DFT-LDA run on SrHg₃F₈ (Pm-3m) finished: energy of formation = -2.48 eV per atom
r2SCAN+D3(BJ) run on Nb₅Sn (Cmmm) finished: energy of formation = -0.14 eV per atom
RPA@PBEsol run on VAuAl (P6₃/mmc) (remark: not the ground state; doubtful: it includes the strain energy of another functional's geometry) finished: energy of formation = -0.27 eV per atom
SCAN run on InGa4As4Bi (Imm2) (remark: doubtful: it includes the strain energy of another functional's geometry) finished: energy of formation = -0.24 eV per atom
GGA-PBEsol run on ordered Ga₀.₆₂₅Al₀.₃₇₅Sb (R3m) finished: energy of formation = -0.12 eV per atom
mBEEF run on Mg₃La₃AlGa₂Si₃ (C2) (remark: doubtful: it includes the strain energy of another functional's geometry) finished: energy of formation = -0.42 eV per atom
SevenNet-l3i5 (machine-learned potential) run on Pd₆In₃Mg₂Ga (Cmmm) (remark: doubtful: it relaxed to a cell whose proportions differ from the given one's by over 8%) finished: energy of formation = -0.62 eV per atom
HSE run on LiHfRhSn (F-43m) finished: energy of formation = -0.90 eV per atom
MS1 run on IrGe (P6₃/mmc) finished: energy of formation = -0.28 eV per atom [experimental value: IrGe (Pnma): formation enthalpy = -66.2 kJ/mol (by direct synthesis calorimetry)]
r²SCAN run on Mg₂In₂I₃BrCl₂ (Fmmm) finished: energy of formation = -1.28 eV per atom
PET-OMAD-S (machine-learned potential) run on Li₂LaBiTe₄ (P2/m) finished: energy of formation = -0.87 eV per atom
PET-OMat-S (machine-learned potential) run on BaLaAl₂Ge₂ (P-3m1) finished: energy of formation = -0.58 eV per atom
RPA@r2SCAN run on AgInGeO₄ (I-4) (remark: doubtful: it includes the strain energy of another functional's geometry) finished: energy of formation = -1.40 eV per atom
PET-OMAD-S (machine-learned potential) run on TaNb₂AlB₈ (P6/mmm) finished: energy of formation = -0.59 eV per atom
GGA-PBEsol run on Ga₅NP₄ (R3m) finished: energy of formation = -0.29 eV per atom
MACE-MPA-0 (machine-learned potential) run on Co₂AgSn₄ (R-3m) finished: energy of formation = -0.05 eV per atom
MACE-MPA-0 (machine-learned potential) run on HfZrRh4 (F-43m) finished: energy of formation = -0.62 eV per atom
HSE run on TaRh₄Al₅ (P4/mmm) (remark: doubtful: it includes the strain energy of another functional's geometry) finished: energy of formation = -1.14 eV per atom
PET-OMat-S (machine-learned potential) run on Hg2Cu3S5 (R3m) finished: energy of formation = -0.10 eV per atom
DFT-LDA run on Ti₃RuCd₂ (P4/mmm) finished: energy of formation = -0.23 eV per atom
vdW-DF2 run on BaCaZnAg (Amm2) (remark: doubtful: it includes the strain energy of another functional's geometry) finished: energy of formation = -0.37 eV per atom
GGA-PBEsol run on Pt4SnSi3S4 (P1) finished: energy of formation = -0.75 eV per atom
r²SCAN run on ScLiS₂ (P3m1) finished: energy of formation = -2.02 eV per atom
r²SCAN run on RuIrGe2 (Pmc21) finished: energy of formation = -0.28 eV per atom